Q: What does r2SCAN give for AuNbS2 (P6_3/mmc, hexagonal)?
A: The shear modulus is 50 GPa and the Young's modulus is 130 GPa.

Task: estimate the r2SCAN+rVV10 result for RbP2N3S (Pma2).
Answer: shear modulus 40 GPa and Young's modulus 99 GPa

Q: What does r2SCAN give for Hf2Mo3Re (P6_3/mmc, hexagonal)?
A: The shear modulus is 68 GPa and the Young's modulus is 185 GPa.

Q: What does r2SCAN give for γ-sodium molybdate?
A: The shear modulus is 14.9 GPa and the Young's modulus is 39 GPa.

Task: estimate the r2SCAN result for Bi2O2Te (I4/mmm).
Answer: shear modulus 35 GPa and Young's modulus 92 GPa

Q: What does r2SCAN give for YMg2Be3Si3 (P-6m2, hexagonal)?
A: The shear modulus is 59 GPa and the Young's modulus is 142 GPa.

Task: estimate the r2SCAN result for ScAuSn (P6_3mc, hexagonal).
Answer: shear modulus 43 GPa and Young's modulus 112 GPa

Task: estimate the r2SCAN result for YCuAl2 (R-3m, rhombohedral).
Answer: shear modulus 61 GPa and Young's modulus 151 GPa

Q: What does r2SCAN give for LiLuSi (P-62m) (no spin)?
A: The shear modulus is 57 GPa and the Young's modulus is 134 GPa.

Q: What does r2SCAN give for Ti2In3 (P4/m, tetragonal)?
A: The shear modulus is 54 GPa and the Young's modulus is 137 GPa.

Task: estimate the r2SCAN+rVV10 result for Rb2Be2O3 (Cmce, orthorhombic).
Answer: shear modulus 21 GPa and Young's modulus 56 GPa

Q: What does r2SCAN give for L10 TiGa (P4/mmm, tetragonal)?
A: The shear modulus is 81 GPa and the Young's modulus is 201 GPa.

Task: estimate the r2SCAN+rVV10 result for K9Mg8Sb7O30 (Cm, monoclinic).
Answer: shear modulus 33 GPa and Young's modulus 87 GPa

Q: What does r2SCAN give for VSi2 (vanadium disilicide) (I4/mmm, tetragonal)?
A: The shear modulus is 137 GPa and the Young's modulus is 330 GPa.
In experiments on VSi2 (P6222), the shear modulus is 147.9 GPa (single crystal, Hill average of measured single-crystal elastic constants) and the Young's modulus is 331 GPa.

Q: What does r2SCAN give for Na2LiNbO4 (Pc, monoclinic)?
A: The shear modulus is 20.6 GPa and the Young's modulus is 54 GPa.

Q: What does PBE give for BaP2N4 (P-31m, trigonal)?
A: The shear modulus is 62.3 GPa and the Young's modulus is 158 GPa.

Q: What does r2SCAN give for EuAl2Te4 (I422, tetragonal)?
A: The shear modulus is 17 GPa and the Young's modulus is 43 GPa.

Q: What does r2SCAN give for TaReCoGe (F-43m)?
A: The shear modulus is 61 GPa and the Young's modulus is 168 GPa.

Q: What does PBE give for Nb4MoC5 (I4/m, tetragonal)?
A: The shear modulus is 194 GPa and the Young's modulus is 481 GPa.

Task: estimate the PBE result for GdMgPt (P-62m, hexagonal).
Answer: shear modulus 25 GPa and Young's modulus 67 GPa

Q: What does r2SCAN give for NpRu2Si (Fm-3m)?
A: The shear modulus is 32.8 GPa and the Young's modulus is 93 GPa.

Q: What does r2SCAN give for TiFe (Pm-3m)?
A: The shear modulus is 117 GPa and the Young's modulus is 295 GPa.

Q: What does PBE give for ScTi2B2O (Cmmm)?
A: The shear modulus is 161.3 GPa and the Young's modulus is 380 GPa.

Q: What does r2SCAN+rVV10 give for K2Tl8Se5 (I422, tetragonal)?
A: The shear modulus is 13 GPa and the Young's modulus is 32 GPa.